Computed values

## ReCoTa (P3m1)
SCAN results
net spin moment: 0.7 Bohr magnetons per atom

## hexagonal La2O3 (P-3m1), +0.75% biaxial strain in the (10-10) plane
r2SCAN+D4 results
E_strained − E_unstrained: 0.521 meV atom⁻¹
average in-plane normal stress (+ tensile, − compressive): 0.840 GPa

## WMoN2 (Cc)
r²SCAN results
smallest first-neighbour distance of molybdenum: 2.137 Å
maximum first-shell Mo–neighbour separation r_max: 2.261 Å

## FeLi2S2O8 (P21/c)
PBE+U results
lattice constant a: 5.058 Å
cell length b: 8.267 Å
cell length c: 8.996 Å
angle between the a and c axes of the conventional cell: 121.7 deg
experimental value: a = 4.989, b = 8.206, c = 8.829 Å (powder diffraction, on the paper's own axes)

## SnTiS3Se (P3m1)
r2SCAN+rVV10 results
remark: doubtful: it includes the strain energy of another functional's geometry
formation energy: -1.0 eV/atom

## TiV2NbS8 (Pm)
PW91 results
remark: doubtful: it includes the strain energy of another functional's geometry
formation energy: -0.8 eV/atom

## Mo2Ru5Co (Amm2), +2% biaxial strain in the (010) plane
MACE-MPA-0 (machine-learned potential) results
E_strained − E_unstrained: 18.68 meV atom⁻¹
average in-plane normal stress (+ tensile, − compressive): 10.33 GPa

## BaSrTi2O6 (Pmm2)
LDA results
V/N: 12 Å³ per atom

## Ru3Si2 (P-6m2)
GGA-PBEsol results
electronic density of states near the Fermi level (within about 0.2 eV): 1.017 states/eV per atom

## Pt3CoGeSi3 (Pm), +1% (010) biaxial strain
GGA-PBE results
electronic density of states near the Fermi level (within about 0.2 eV): 0.301 states/eV per atom
E_strained − E_unstrained: 1.983 meV atom⁻¹
average in-plane normal stress (+ tensile, − compressive): 2.209 GPa

## HfO2 (Pca21), +2% uniaxial strain along [100]
GW (G0W0@PBE) results
calculated lowest direct band-gap energy E_dir: 6.247 eV
experimental value: unstrained HfO2 (phase not stated): smallest direct gap = 5.9 eV

## ZrTiSi2 (Pmn21)
GGA-PBE results
V/N: 16 Å³ per atom

## TaSr2ScO6 (Pmm2)
HSE results
calculated band gap: 2.7 eV

## AgAl (P-6m2), +0.8% biaxial strain in the (0001) plane
LDA results
V/N: 16 Å³ per atom
experimental value: unstrained AgAl (R-3m): volume = 17.18 Å³/atom (diffraction)

## beta-RuTa
SevenNet-0 (machine-learned potential) results
remark: without LO-TO splitting
top zone-centre optical mode: 46 cm⁻¹

## SiTi (I-4m2)
GGA-PBE results
formation energy: -0.3 eV/atom
experimental value: SiTi (orthorhombic, Pnma): formation enthalpy = -39.2 kcal/mol

## BP (P63/mmc)
HSEsol results
calculated band gap: 0.0 eV
experimental value: BP (F-43m): band gap = 2.0 eV (298 K)

## GeSi5N8 (Pm), +1.6% uniaxial strain along [100], other dimensions held
CHGNet 0.3.0 (machine-learned potential) results
E_strained − E_unstrained: 2.405 meV atom⁻¹
axial stress under uniaxial loading (tensile positive): 4.364 GPa

## WReSe4 (P21/m)
PBE+D3(BJ) results
lattice constant a: 5.893 Å
cell length b: 3.276 Å
cell length c: 12.63 Å
ρ: 9.395 g cm⁻³
average nearest-neighbour interatomic distance: 2.521 Å
angle between the a and c axes of the conventional cell: 95.83 deg

## PdPtFeMn (Pmmm), at the lattice parameters of MnFePtNi
GGA-PBE results
net spin moment: 0.0 Bohr magnetons per atom

## Au2CuSn3 (P63/mmc), -2.25% biaxial strain in the (0001) plane
GGA-PBE results
electronic density of states near the Fermi level (within about 0.4 eV): 0.337 states/eV per atom

## tetragonal WO3 (P4/ncc)
GGA-PBEsol results
lattice constant a: 5.272 Å
cell length c: 7.832 Å
ρ: 7.074 g cm⁻³
average nearest-neighbour interatomic distance: 1.837 Å
smallest first-neighbour distance of oxygen: 1.772 Å
maximum first-shell O–neighbour separation r_max: 1.902 Å
experimental value: a = 5.288, c = 7.863 Å (diffraction); WO3 (P21/c): density = 7.16 g/cm³

## paraelectric SbSI, +2.4% [010] uniaxial strain
r2SCAN+rVV10 results
V/N: 30 Å³ per atom
experimental value: unstrained SbSI (Pnma): volume = 29.49 Å³/atom (diffraction)

## Re2Mo2SSe7 (P3m1)
r2SCAN+D3(BJ) results
formation energy: -0.5 eV/atom

## MoKO4 (I41/a)
HSE results
calculated band gap: 0.0 eV

## Al2PSb (P-4m2)
GGA-PBE results
V/N: 25 Å³ per atom

## GaIn3Se4 (P3m1)
PBE0@PBE results
calculated band gap: 1.6 eV

## alpha-GeTe
PBE0 results
calculated lowest direct band-gap energy E_dir: 1.297 eV

## Ca2AsCl (P3m1), -1.5% (0001) biaxial strain
PBE+D3 results
E_strained − E_unstrained: 2.755 meV atom⁻¹
average in-plane normal stress (+ tensile, − compressive): -1.065 GPa

## HfMnLa2O6 (P4/mmm)
GGA-PBEsol results
V/N: 13 Å³ per atom

## Al4TeSe2S (P3m1)
PBEsol+D3(BJ) results
formation energy: -0.5 eV/atom

## LaIr2 (Fd-3m), +2.4% uniaxial strain along [110]
LDA results
calculated band gap: 0.0 eV
experimental value: unstrained LaIr2 (Fd-3m): band gap = 0 eV (a metal, no gap)